DFT results

crystal & space group & case & theory & remark & result & experiment \\
\hline
rhombohedral ScNi$_2$YO$_6$ & R3, #146 & - & DFT-r2SCAN & - & maximum local magnetic moment 1.40 μ_B; saturation magnetic polarisation J$_s$ 0.22 T; energetic preference for ferromagnetism over the lowest-lying alternative ordering 2 meV per magnetic atom & - \\
tetragonal ScKOF$_2$ & P4/mmm, #123 & temperature: 300 & self-consistent phonons (a learned potential corrected by PBEsol, on DFT's structure as the potential relaxed it when warm) & - & minimum static SCPH frequency in the superlattice at room temperature with a PBEsol-corrected potential 56 1/cm; static ω$_{min}$ of the cell-doubling modes (SCPH, 300 K, PBEsol-corrected potential) 56 1/cm; static frequency ω of the lowest-lying q = 0 optical phonon at room temperature by SCPH on a PBEsol-corrected potential 121 1/cm; static frequency ω of the lowest-lying q = 0 optical phonon (if a polar mode) at room temperature by SCPH on a PBEsol-corrected potential 121 1/cm; degree of anharmonicity at room temperature from SCPH with a PBEsol-corrected machine-learning potential 0.25; V$_{atom}$ (300 K, SCPH, PBEsol-corrected machine-learned force field) 14.20 Å3/atom & - \\
Li3Au3GeSb2 & Imm2 & - & DFT-r2SCAN & - & calculated band gap 0.00 eV & - \\
RbCaIrH6 & R3m & - & DFT-r2SCAN & - & formation energy per atom -0.56 eV atom⁻¹ & - \\
orthorhombic BiSeBr & Pmmn, #59 & - & r2SCAN+rVV10 & - & mass density 6.37 g/cm³; cohesive energy (E$_{coh}$) 2.83 eV atom⁻¹ & BiSeBr (Pnma): density = 6.94 g/cm³ (298 K, X-ray) \\
monoclinic fergusonite NbLuO$_4$ & - & - & DFT-r2SCAN & - & high-frequency dielectric constant 4.62; wavenumber of the lowest optical phonon at the Γ point 114 1/cm; max. Gamma-point phonon frequency (incl. LO/TO splitting) 842 1/cm; mean wavenumber of the polar vibrational modes 189 1/cm & - \\
orthorhombic SeO$_2$ & Pmc2$_1$, #26 & - & r2SCAN+rVV10 & - & atomic volume 15.5 Å3/atom & SeO2 (P42/mbc): volume = 14.58 Å³/atom (139 K, diffraction) \\
rhombohedral ZnKH$_3$ & R3m, #160 & - & DFT-r2SCAN & - & mass density 2.33 g/cm³; cohesive energy (E$_{coh}$) 2.00 eV atom⁻¹ & - \\
orthorhombic ZnCsAs & Cmce, #64 & - & r2SCAN+rVV10 & - & atomic volume 31.9 Å3/atom & - \\
CaMgMo2O8 & P-3m1 & - & DFT-r2SCAN & - & high-frequency dielectric constant 3.07; wavenumber of the lowest optical phonon at the Γ point -14 1/cm; max. Gamma-point phonon frequency (incl. LO/TO splitting) 979 1/cm & - \\
monoclinic Ti$_2$Rb$_2$O$_5$ & C2/m, #12 & - & r2SCAN+rVV10 & - & mean refractive index change per unit pressure 6.78 10⁻³ per GPa; max. stress optical coefficient (SOC) 6.9 per TPa; maximum acousto-optical figure of merit n⁶p²/(ρv³) for longitudinal sound waves 3.24 10⁻¹⁵ s³/kg; maximum Brillouin figure of merit n⁷p²/(ρv) 188.6 10⁻⁹ m² s/kg & - \\
Ti2TaC3 & P63/mmc & - & DFT-r2SCAN & - & atomic volume 10.5 Å3/atom & - \\
LiZr2MoIn2 & P4/mmm & - & DFT-r2SCAN & - & mass density 7.10 g/cm³; energy relative to competing phases 69 meV atom⁻¹; cohesive energy (E$_{coh}$) 4.17 eV atom⁻¹; DOS at E$_F$ 0.70 per eV per atom & - \\
rhombohedral BiAgNa$_2$Br$_6$ & R3, #146 & - & r2SCAN+rVV10 & - & wavenumber of the lowest optical phonon at the Γ point 40 1/cm; max. Gamma-point phonon frequency (incl. LO/TO splitting) 195 1/cm & - \\
tetragonal Al$_2$Be$_2$Cu$_2$Co$_3$ & I4mm, #107 & - & DFT-r2SCAN & - & mass density 6.70 g/cm³; energy relative to competing phases 37 meV atom⁻¹; cohesive energy (E$_{coh}$) 4.36 eV atom⁻¹; DOS at E$_F$ 0.23 per eV per atom & - \\
orthorhombic Ga$_4$ZnP$_4$S & Imm2, #44 & - & DFT-HSE06 & - & calculated direct band gap 2.57 eV & - \\
gamma-TiAl & P4/mmm & - & DFT-r2SCAN & - & formation energy per atom -0.44 eV atom⁻¹ & formation enthalpy = -72.7 kJ/mol \\
rhombohedral ScRbS$_2$ & R$\bar{3}$m, #166 & - & DFT-r2SCAN & - & atomic volume 24.3 Å3/atom & volume = 23.98 Å³/atom (293 K, diffraction) \\
orthorhombic Cu$_2$SiSe$_3$ & Cmc2$_1$, #36 & spin polarisation off & DFT-r2SCAN & - & formation energy per atom -0.35 eV atom⁻¹ & - \\
ScZnSn & P63/mmc & - & DFT-r2SCAN & - & mass density 6.16 g/cm³; energy relative to competing phases -19 meV atom⁻¹; cohesive energy (E$_{coh}$) 3.43 eV atom⁻¹; DOS at E$_F$ 0.18 per eV per atom & - \\
tetragonal BeO & P4$_2$/mnm, #136 & - & DFT-r2SCAN & - & atomic volume 7.1 Å3/atom & volume = 6.97 Å³/atom (diffraction) \\
tetragonal KBrCl$_4$ & I4/mcm, #140 & - & r2SCAN+rVV10 & - & atomic volume 28.8 Å3/atom & - \\
orthorhombic IrRa$_2$H$_4$ & Immm, #71 & - & DFT-r2SCAN & - & atomic volume 20.9 Å3/atom & - \\
cubic Au$_2$Na & Fd$\bar{3}$m, #227 & - & DFT-r2SCAN & - & width of the spectral range with hyperbolic behavior 0.00 eV; C* 18; CIELAB lightness 81; redness (a*) 17; b* component in CIE L*a*b* color space 8; minimum plasma energy over polarizations 5.81 eV & - \\
orthorhombic ZnSbAs & Pna2$_1$, #33 & - & r2SCAN+D4 with independent particles and r2SCAN+D4's gap & - & ε$_∞$ (IPA) 12.13; polarization-dependent absorption edge shift 0.23 eV & - \\
tetragonal TiCaN$_2$ & P4/nmm, #129 & - & DFT-r2SCAN & - & splitting between the top two valence bands at the VBM 0.00 eV; minimum energy separation to the next conduction band for states near the CBM 1.74 eV; minimum energy spacing between the highest and second-highest valence bands near the band edge 0.00 eV; mean effective mass m* of the heavier charge carrier 0.58 mₑ & - \\
rhombohedral ThSrN$_2$ & R$\bar{3}$m, #166 & - & r2SCAN with spin-orbit coupling & - & signed inversion gap at the r2SCAN level (positive if normal, negative if inverted) 0.92 eV & - \\
rhombohedral SnCs$_2$GeBr$_6$ & R3m, #160 & - & r2SCAN+rVV10 & - & mass density 4.30 g/cm³; energy relative to competing phases 19 meV atom⁻¹; cohesive energy (E$_{coh}$) 3.09 eV atom⁻¹ & - \\
orthorhombic ZnCu$_2$Br$_2$Cl$_2$ & Fmm2, #42 & - & the Bethe-Salpeter equation (on r2SCAN's bands) & - & S$_1$ exciton binding energy (BSE) 0.301 eV; E(first bright exciton) − E(S$_1$) 0.000 meV; total oscillator strength of the lowest bright exciton 0.14 per nm³; oscillator strength of the first bright exciton along its strongest polarization direction 0.4 per nm³ & - \\
tetragonal SnPd$_4$Mg$_2$Si & P4/mmm, #123 & - & DFT-r2SCAN & - & energy width ΔE of the transparent range above the lowest plasmon resonance 0.00 eV; width of the spectral range with hyperbolic behavior 0.00 eV; C* 31; CIELAB lightness 66; redness (a*) 30; b* component in CIE L*a*b* color space 8 & - \\
hexagonal AlPt$_4$Li$_3$ & P$\bar{6}$m2, #187 & - & DFT-r2SCAN & - & formation energy per atom -0.63 eV atom⁻¹ & - \\
rhombohedral Mg$_2$CuSbS$_4$ & R3m, #160 & - & r2SCAN+rVV10 & without LO-TO splitting & highest-frequency Γ mode without LO–TO splitting 357 1/cm & - \\